Calculated properties

Within RPBE, MoSiC$_{2}$ in P6$_{3}$mc (remark: doubtful: the average over energy may be far from the value at the Fermi level itself, and can even change the other way) is found to have a density of states within about 0.4 eV of the Fermi energy of 0.509 states/eV per atom. A neutral oxygen interstitial in Hf$_{8}$N$_{5}$ in P-4m2 (periodic cell with 26 atoms) was studied in DFT (r2SCAN), where its density of states within about 0.4 eV of the Fermi energy equals 0.417 states/eV per atom. Tin replacing indium (next to 1 In and 3 Se) in ordered InTe$_{0.5}$Se$_{0.5}$ in P6$_{3}$mc (1 in every 16 substituted) was studied in r²SCAN+D3(BJ) (remark: doubtful: the moment doesn't fit the electron count, so bands are partly filled on this k-mesh), where its total spin magnetic moment of the cell equals 0.762 Bohr magnetons and its largest atomic spin magnetic moment equals 0.112 Bohr magnetons. Indium replacing silicon in Co$_{2}$HfSi$_{2}$ in I4/mmm (x_In = 25%) was studied in DFT (PBE), where its density of states within about 0.4 eV of the Fermi energy equals 0.681 states/eV per atom. ordered InSe$_{0.5}$S$_{0.5}$ in P-3m1 was studied in r²SCAN+D3(BJ) (remark: doubtful: it includes the strain energy of another functional's geometry), where its E$_{f}$ equals -0.70 eV per atom. Selenium replacing tellurium in wurtzite MgTe (1 in every 18 substituted) was studied in WC, where its calculated maximum gap around the Fermi energy equals 2.495 eV and its calculated energy gap between occupied and unoccupied states equals 2.495 eV. As measured, undoped MgTe (β, wurtzite, P63mc) has a band gap of 3.49 eV (direct). The (11-20) surface of Mg2CdZnO4 in R3m (4.7 Å film) was studied in vdW-DF, where its ionization potential (IP) equals 5.01 eV. Within WC, the (001) surface of rock-salt PbTe in Fm-3m (16.1 Å film) is found to have a conduction band minimum below the vacuum level of 3.82 eV. In the lab, PbTe (Fm-3m) shows an electron affinity of 4.6 eV (photoemission). the (1 0 0) HfSiO$_{4}$ surface in I-4m2 (d$_{slab}$ = 5.6 Å) was studied in DFT (PBE), where its surface energy equals 0.69 J/m². Within DFT (r2SCAN), Hf$_{2}$SnS$_{6}$ in C2/m (remark: doubtful: it includes the strain energy of another functional's geometry) is found to have an E$_{f}$ of -1.36 eV per atom. Within RPBE, K$_{2}$PtH$_{4}$ in I4/mmm (remark: doubtful: it includes the strain energy of another functional's geometry) is found to have an E$_{f}$ of -0.36 eV per atom. P substituting for O in HCaOCl in P63mc (12.5% P) was studied in DFT (r2SCAN), where its total spin magnetic moment of the cell equals 1 Bohr magnetons and its largest atomic spin magnetic moment equals 0.370 Bohr magnetons. the (0 0 1) perovskite YTiO$_{3}$ surface (d$_{slab}$ = 7.8 Å) was studied in DFT (PBEsol), where its calculated VBM–CBM gap equals 0.00 eV. Measurements on bulk YTiO3 (Pnma) find a band gap of 1.0 eV (Mott gap, approximate). Within DFT (PBEsol), the neutral phosphorus vacancy (site 1 of 2) in ordered Ta$_{0.5}$Nb$_{0.5}$P in Pc (supercell size: 32 atoms, reference: pure elements) is found to have an energy of formation of 4.57 eV. The neutral nitrogen vacancy (next to 2 Ti and 4 Zr) in ordered Zr$_{0.75}$Ti$_{0.25}$N in Pm-3m (supercell size: 32 atoms, reference: pure elements) was studied in DFT (PBEsol), where its energy of formation equals 3.22 eV. Within DFT (PBEsol), a (001)-cut slab of TiSi (around 10 angstroms thick, outermost silicon swapped out for vanadium) is found to have a density of states within about 0.2 eV of the Fermi energy of 0.872 states/eV per atom, a spin polarization ratio near the Fermi energy of -1.63 % and a largest atomic spin magnetic moment of 0.612 Bohr magnetons. A (100)-cut slab of RuCo$_{2}$ (film thickness ca. 9 Å, Miller–Bravais indices {10-12} in the hexagonal parent, Rh substitution at the outermost Co positions) was studied in DFT (PBEsol) (remark: doubtful), where its density of states within about 0.2 eV of the Fermi energy equals 1.370 states/eV per atom. A (100)-cut slab of GeTe (around 12 angstroms thick, outermost germanium swapped out for cadmium) was studied in DFT (PBEsol), where its density of states within about 0.2 eV of the Fermi energy equals 0.344 states/eV per atom. The (001) surface of alpha-cristobalite SiO2 in P41212 (7.1 Å film) was studied in MACE-MPA-0 (machine-learned potential), where its surface energy equals 1.91 J/m². As measured, SiO2 (amorphous) has a mean surface energy of 0.26 J/m² (siloxane (Si-O-Si) surface). Within DFT-LDA, a sheet of Bi3Sb3Se4Te5 (remark: doubtful) is found to have an ionization potential (IP) of 5.32 eV. Within DFT (PBE), phosphorus replacing sulfur (site 4 of 4) in MgCd$_{2}$S$_{2}$Se in P3m1 (x_P = 6.25%) (remark: doubtful: the moment doesn't fit the electron count, so bands are partly filled on this k-mesh) is found to have a total spin magnetic moment of the cell of 0.788 Bohr magnetons and a largest atomic spin magnetic moment of 0.251 Bohr magnetons. Within DFT (r2SCAN), the (11-20) ordered Sc$_{0.5}$Ga$_{0.5}$N surface in P3m1 (d$_{slab}$ = 10.1 Å) is found to have a calculated VBM–CBM gap of 2.26 eV. Hg substituting for Al (next to 1 As and 3 P) in Al2PAs in R3m (under +4.5% of biaxial strain in the (0001) plane ({111} on the underlying cubic axes), 1 in 14) was studied in DFT (PBE) (remark: doubtful: it includes the strain energy of another functional's geometry), where its substitution energy E$_{sub}$ equals 1.93 eV. Manganese replacing nickel (next to 1 Bi, 2 In, 6 Ni and 2 Sb) in Ni$_{6}$In$_{2}$BiSb in Pmm2 (x_Mn = 8.33%) was studied in DFT-LDA, where its density of states within about 0.4 eV of the Fermi energy equals 0.672 states/eV per atom, its spin polarization ratio near the Fermi energy equals -8.56 %, its total spin magnetic moment of the cell equals 3.049 Bohr magnetons and its largest atomic spin magnetic moment equals 2.465 Bohr magnetons. Within DFT (PBE), the (11-20) anti-CdI2-type Ti$_{2}$O surface (d$_{slab}$ = 4.5 Å) is found to have a density of states within about 0.2 eV of the Fermi energy of 1.033 states/eV per atom. Within DFT (PBEsol), the (11-20) ordered Hg$_{0.5}$Zn$_{0.5}$Te surface in R3m (d$_{slab}$ = 11.1 Å) is found to have a surface energy of 0.22 J/m². The (001) surface of Si in C2/m (14.1 Å film, hydrogen-capped) was studied in DFT (PBEsol), where its ionization potential (IP) equals 4.75 eV. Bismuth replacing titanium in Ba$_{2}$TiRuO$_{6}$ in P4/mmm (1 in every 4 substituted) was studied in DFT (r2SCAN), where its density of states within about 0.4 eV of the Fermi energy equals 0.204 states/eV per atom, its spin polarization ratio near the Fermi energy equals -63.54 %, its total spin magnetic moment of the cell equals 9.545 Bohr magnetons and its largest atomic spin magnetic moment equals 1.317 Bohr magnetons. Within DFT (PBE), the (100) surface of Ag2CuSn in Pmn21 (9.2 Å film) (remark: doubtful: it includes the strain energy of another functional's geometry) is found to have a surface energy of 0.58 J/m². Within DFT (PBE), CoNiGeSi in P2$_{1}$/m is found to have a calculated VBM–CBM gap of 0.00 eV. AgCuCl$_{2}$ in P3m1 was studied in DFT (PBE), where its single-crystal elastic constant C13 equals 33.66 GPa, its single-crystal elastic constant C33 equals 67.01 GPa, its single-crystal elastic constant C44 equals 4.70 GPa, its Poisson's ratio (Voigt–Reuss–Hill average) equals 0.419, its polycrystalline longitudinal sound velocity equals 3.195 km s⁻¹ and its aggregate shear-wave velocity V$_{S}$ equals 1.190 km s⁻¹. the (1 1 0) In$_{2}$Si$_{2}$O$_{7}$ surface in C2/m (d$_{slab}$ = 5.2 Å) was studied in DFT (PBEsol), where its calculated lowest direct bandgap equals 2.242 eV.